Calculated properties

triclinic C6H12AgN2O8 [P-1], +2.4% (001) biaxial strain
functional: rVV10
volume: 9 Å³ per atom

monoclinic lead magnesium zinc sulfide Pb2MgZnS4 [Pm]
functional: r2SCAN
volume: 27 Å³ per atom

hexagonal intermetallic IrCu11 [P-62m], +1.5% (11-20) biaxial strain
functional: PET-OMat-S (machine-learned potential)
volume: 12 Å³ per atom

orthorhombic intermetallic TiVCu [Cmmm]
functional: HSE06
volume: 14 Å³ per atom

trigonal magnesium sulfide MgS [P3m1]
functional: PBEsol
volume: 23 Å³ per atom
experiment: MgS (Fm-3m): volume = 17.61 Å³/atom (diffraction)

orthorhombic intermetallic V3Al [Cmcm]
functional: r2SCAN+rVV10
volume: 14 Å³ per atom

triclinic gallium chloride GaCl3 [P-1], under an applied pressure of 8 GPa
functional: SevenNet-l3i5+D3(BJ) (machine-learned potential)
volume: 20 Å³ per atom
experiment: GaCl3 (C2/m) at ambient pressure: volume = 29.31 Å³/atom (diffraction)

rhombohedral lutetium aluminum hydride LuAlH6 [R-3m], under an applied pressure of 4 GPa
functional: HSE06
volume: 8 Å³ per atom

monoclinic NbTe2 [C2/m], -0.5% biaxial strain in the (100) plane
functional: PET-OMat-S (machine-learned potential)
volume: 27 Å³ per atom
experiment: unstrained NbTe2 (C2/m): volume = 26.20 Å³/atom (diffraction)

hexagonal intermetallic Hf3Zr3GaBi2 [P-62m], +1.5% (11-20) biaxial strain
functional: PBEsol
volume: 22 Å³ per atom

rhombohedral intermetallic TaAlCo3Cu [R3m]
functional: PBEsol
volume: 12 Å³ per atom

orthorhombic GePb3 [Pmmn]
functional: MACE-MPA-0 (machine-learned potential)
volume: 38 Å³ per atom

orthorhombic Ba2SrCaP2O [Cmme]
functional: SevenNet-0 (machine-learned potential)
volume: 27 Å³ per atom

rhombohedral lead magnesium tin sulfide Pb2MgSn2S5 [R-3m]
functional: PBEsol
volume: 23 Å³ per atom

orthorhombic intermetallic CrRu2ZnCd [Pmmn]
functional: PBEsol
volume: 14 Å³ per atom

rhombohedral In4Al2P3Sb2As [R3]
functional: HSE06
volume: 27 Å³ per atom

cubic intermetallic TiNi4Pt [F-43m], under an applied pressure of 10 GPa
functional: vdW-DF3-opt2
volume: 12 Å³ per atom

CuGa2PSe2 [I-4m2]
functional: r2SCAN
volume: 21 Å³ per atom

monoclinic CaMgHg2Zn3S7 [Cm]
functional: PET-MAD-S 1.6 (machine-learned potential)
volume: 23 Å³ per atom

orthorhombic intermetallic Al7Ni5 [Pmm2]
functional: SevenNet-l3i5 (machine-learned potential)
volume: 13 Å³ per atom

hexagonal ZnAl2GeO6 [P-6m2]
functional: LDA
volume: 10 Å³ per atom

tetragonal intermetallic W5MoNi2 [P-4m2]
functional: PBEsol
volume: 14 Å³ per atom

monoclinic LuHOSe [P21/m]
functional: PBEsol
volume: 15 Å³ per atom

monoclinic intermetallic Au7In2Ga2 [C2/m], under an applied pressure of 15 GPa
functional: HSE06
volume: 17 Å³ per atom